Calculated properties

[r2SCAN+U+rVV10] PbMn₄O₇(SeO₃) (space group #1) (remark: the magnetic order is undecided): largest atomic moment = 3.25 μB, magnetisation = 0.11 T, lead of parallel spins over the best other order = -21 meV per magnetic atom
[r2SCAN+rVV10] (113) Al₂SbP surface (space group #115): surface energy = 0.90 J/m2
[r2SCAN+rVV10] Mg₃ZnO₄ (space group #166): formation energy = -2.67 eV/atom
[HSE06 hybrid DFT] Ga₂V₄O₉ (space group #165): largest atomic moment = 1.51 μB, magnetisation = 0.00 T, lead of parallel spins over the best other order = -12 meV per magnetic atom
[r2SCAN+rVV10] Li₃MgBeAl₇Sb₄Te₈ (space group #1): bulk modulus = 41 GPa
[r2SCAN meta-GGA] Na₂ZnGeS₄ (space group #7): shear modulus = 12 GPa, Young's modulus = 33 GPa
[r2SCAN meta-GGA] MoZn4In7Sn4P16 (space group P-4): formation energy = -0.26 eV/atom
[r2SCAN meta-GGA] YVRu2 (space group Fm-3m): formation energy = -0.15 eV/atom
[r2SCAN+U] wolframite-type magnesium molybdate (space group #13): calculated least direct gap = 3.05 eV; vs measured: MgMoO4 (C2/m): band gap 4.97 eV (single crystal, optical absorption edge)
[r2SCAN+rVV10] (022̄1) RbBa₆SrBi₃Te₃ surface (space group #146): surface energy = 0.55 J/m2
[r2SCAN meta-GGA] WMoC (space group #29): density = 13.00 g/cm³, energy above competing phases = 50 meV/atom, cohesive energy = 7.15 eV/atom, states at Fermi level = 0.48 per eV per atom
[r2SCAN meta-GGA] RuIr₃Ga₄ (space group #229): shear modulus = 100 GPa, Young's modulus = 265 GPa
[r2SCAN+rVV10] CsSc10Te12 (space group P2/m): density = 5.13 g/cm³, energy above competing phases = 21 meV/atom, cohesive energy = 4.58 eV/atom, states at Fermi level = 0.57 per eV per atom
[r2SCAN+rVV10] In₂Ti₄O₉ (space group #2): shear modulus = 33 GPa, Young's modulus = 87 GPa
[r2SCAN meta-GGA] Sc₂B₃C₃ (space group #193): shear modulus = 176 GPa, Young's modulus = 414 GPa
[r2SCAN with spin-orbit coupling] CaSb₂Te₄ (space group #166), temperature: 300, doping: 20: conductivity mass with 10²⁰ electrons per cm³ at 300 K = 0.47 mₑ, peak power factor with electrons at 300 K for 10 fs = 2.2 μW/(cm K²), peak power factor with electrons at 300 K for 10 fs along the best axis = 3.1 μW/(cm K²), conductivity mass with 10²⁰ holes per cm³ at 300 K = 0.57 mₑ, peak power factor with holes at 300 K for 10 fs = 3.6 μW/(cm K²), peak power factor with holes at 300 K for 10 fs along the best axis = 5.0 μW/(cm K²)
[perturbation theory for the dielectric response (r2SCAN)] CO2 (space group I-42d): electronic permittivity behind the polarons = 3.10
[HSE06 hybrid DFT] BiSiS₃ (space group #148): calculated least direct gap = 1.72 eV
[HSE06 hybrid DFT] red lead (Pb₃O₄) (space group #14): calculated band gap = 2.99 eV; vs measured: Pb3O4 (P42/mbc): band gap 2.1 eV (powder, optical)
[HSE06 hybrid DFT] beryllium phosphate (Be₃(PO₄)₂) (space group #146): calculated band gap = 8.16 eV
[r2SCAN, against HSE06's band edges] rubidium tetraselenotungstate (Rb₂WSe₄) (space group #62), H interstitial: defect's donor level, below the conduction-band bottom = 0.80 eV, defect's acceptor level, above the valence-band top = 1.68 eV, defect's deepest level, from the nearer band edge = 0.80 eV
[r2SCAN+rVV10, against HSE06's band edges] MgZnBe2Se4 (space group Pc), Li on Be's site: defect's acceptor level, above the valence-band top = 0.47 eV, defect's deepest level, from the nearer band edge = 0.47 eV, peak energy of the acceptor's emission = 2.91 eV, defect's classical barrier to capture = 5.80 eV
[r2SCAN+rVV10] Ba₂AgBr₃ (space group #11), neutral Br-site vacancy, under bromine-rich conditions: formation energy = 3.59 eV
[r2SCAN+D4] Hf2GeTe2 (space group Pnma), (010) surface: surface energy = 0.41 J/m2
[r2SCAN meta-GGA] Ni3InN (space group Pm-3m), (100) surface: adsorption energy of H by r2SCAN = -0.21 eV
[r2SCAN meta-GGA] Fe3InTe3 (space group P21/m): volume = 23.2 Å³/atom
[r2SCAN meta-GGA] SrCo3Rh3As4 (space group P-6m2): formation energy = -0.47 eV/atom
[HSE06 hybrid DFT] Cs₃YF₆ (space group #206): calculated band gap = 7.18 eV
[a learned potential, on slabs that it relaxed and DFT didn't] LaNd₂O₄ (space group #166): mean surface energy of the equilibrium shape, from slabs that a learned potential relaxed and DFT didn't = 0.98 J/m², share of the equilibrium shape on its main form of face, from slabs that a learned potential relaxed and DFT didn't = 29 %, flatness of the equilibrium shape, from slabs that a learned potential relaxed and DFT didn't = 1.26, elongation of the equilibrium shape, from slabs that a learned potential relaxed and DFT didn't = 1, sphericity of the equilibrium shape, from slabs that a learned potential relaxed and DFT didn't = 0.93
[r2SCAN+rVV10] Mg₂CdTeSe₂ (space group #36): bulk modulus = 48 GPa
[HSE06 hybrid DFT] Hf₂GeO₆ (space group #15): calculated least direct gap = 5.70 eV, calculated band gap with spin-orbit coupling = 5.58 eV
[r2SCAN+rVV10] Li₂VCl₆ (space group #148), orbitals: Cl Li V: share of Cl s at the bottom of a free layer's empty states = 0.00 %, share of Cl p at the bottom of a free layer's empty states = 15 %, share of Li s at the bottom of a free layer's empty states = 2 %, share of V s at the bottom of a free layer's empty states = 0.00 %, share of V d at the bottom of a free layer's empty states = 82 %